DFT results

formula & space group & system & method & remark & result & observed \\
\hline
GaB$_{3}$N$_{4}$ & Imm2 & pressure: 3 GPa & rev-vdW-DF2 & - & volume per atom 9.7 Å3/atom & - \\
SrYIr$_{4}$C$_{4}$ (strontium yttrium iridium carbide) & F222 & pressure: 2 GPa & DFT-PBEsol & - & density of states within about 0.2 eV of the Fermi energy 0.427 states/eV per atom & - \\
rock-salt SnS & Fm-3m & - & DFT-PBEsol & - & volume per atom 23.7 Å3/atom & volume 24.39 Å³/atom (diffraction) \\
B2 MgAg & Pm-3m & at 16 GPa & SCAN & - & volume per atom 15.1 Å3/atom & MgAg (Pm-3m) at ambient pressure: volume 18.16 Å³/atom (diffraction) \\
In$_{5}$GaAsP$_{2}$Sb$_{3}$ & Pm & +3.6% shear deformation between [010] and [001] & HSE03 & doubtful: the step to a band edge, which was taken from another method's bands, may not hold here & calculated electronic band gap 0.00 eV & - \\
MgGeO$_{2}$ & P4/nmm & - & rVV10 & - & density 3.839 g/cm3; mean nearest-neighbour distance 2.019 Å; lattice parameter a 3.844 Å; unit-cell parameter c 7.549 Å; mean bond length between the Mg site and its 4 nearest neighbours 1.973 Å & - \\
NaKNbSe$_{2}$ (sodium potassium niobium selenide) & P3m1 & - & PET-OMat-S (machine-learned potential) & - & Voigt–Reuss–Hill shear modulus 7.93 GPa; Hill Young's modulus E$_{H}$ 21.41 GPa; elastic stiffness constant C$_{11}$ 47.15 GPa; elastic stiffness constant C$_{12}$ 18.04 GPa; elastic stiffness constant C$_{13}$ 11.55 GPa; elastic stiffness constant C$_{33}$ 39.55 GPa & - \\
HfPtS$_{4}$ (hafnium platinum sulfide) & P2/m & - & r²SCAN+rVV10 & - & m$_{h}$* (harmonic average over directions) 0.659 m₀ & - \\
ZnAl$_{2}$SiO$_{6}$ & P-3m1 & - & MACE-MPA-0+D3(BJ) (machine-learned potential) & - & ΔE$_{f}$ -2.54 eV per atom & - \\
indium metal & R-3m & - & DFT-PBE & - & volume per atom 27.5 Å3/atom & In (I4/mmm): volume 26.02 Å³/atom (diffraction) \\
Zr$_{2}$S$_{3}$Te & Pmn2$_{1}$ & biaxial ε$_{∥}$ = -3%, (010) plane & DFT (LDA) & - & elastic strain energy 21.32 meV per atom; ⟨σ$_{∥}$⟩ (tension positive) -4.984 GPa & - \\
TiNbC (titanium niobium carbide) & R3m & - & DFT-r2SCAN & - & volume per atom 13.7 Å3/atom & - \\
In$_{2}$TeSe & R3m & - & MACE-MPA-0+D3(BJ) (machine-learned potential) & without LO-TO splitting & highest optical phonon frequency at Γ 202 cm⁻¹ & - \\
Ge$_{5}$Si$_{3}$ & P3m1 & uniaxial strain ∥ [0001]: -2.4% & PET-OMat-S (machine-learned potential) & without LO-TO splitting & highest optical phonon frequency at Γ 465 cm⁻¹ & - \\
ilmenite-type MnGeO3 & R-3 & - & DFT (LDA) & - & total magnetic moment per atom 0.00 μB/atom & - \\
CoNiO2 & R-3m & +1.5% uniaxial strain along [0001] & DFT-PBEsol & - & average Poisson strain -0.680 % & - \\
c-boron monoarsenide & - & biaxial ε$_{∥}$ = +1%, (001) plane & DFT-PBE & - & static dielectric constant κ 10.0 & - \\
AlB5Sb6 & P-62m & - & PBE+D3(BJ) & - & density of states within about 0.4 eV of the Fermi energy 0.131 states/eV per atom & - \\
CoZnFe$_{4}$O$_{8}$ (cobalt zinc iron oxide) & F-43m & - & PBE+U & - & volume per atom 11.1 Å3/atom & - \\
Mg$_{2}$CdZnO$_{4}$ (magnesium cadmium zinc oxide) & P4/mmm & - & DFT-r2SCAN & - & min. optical phonon freq. at Γ (imag. as negative) 115.0 cm⁻¹ & - \\
TaPtTe$_{4}$ (tantalum platinum telluride) & P2/m & - & PBE+D3(BJ) & - & volume per atom 26.0 Å3/atom & - \\
cadmium selenate & Cmcm & uniaxial strain ∥ [100]: +0.75% & SevenNet-l3i5 (machine-learned potential) & - & volume per atom 15.3 Å3/atom & - \\
NaAlTe$_{2}$ (sodium aluminum telluride) & I4/mcm & - & PET-OMAD-S+D3(BJ) (machine-learned potential) & - & compression modulus 31 GPa & - \\
stannic sulfide & - & two-dimensional structure & DFT (LDA) & - & CBM effective mass 0.39 m₀ & - \\